Simulation summary

At the MACE-MPA-0 (machine-learned potential) level, Cd₂ZnSSe₂ (I-4m2) (remark: without LO-TO splitting) shows a highest phonon wavenumber at q = 0 (without LO–TO splitting) of 253 cm-1.

According to DFT (PBEsol), TaP (P-6m2) (remark: without LO-TO splitting) has a highest phonon wavenumber at q = 0 (without LO–TO splitting) of 368 cm-1. In experiments on TaP (I41md), the highest zone-centre phonon is 411 cm⁻¹ (single crystal, Raman at room temperature).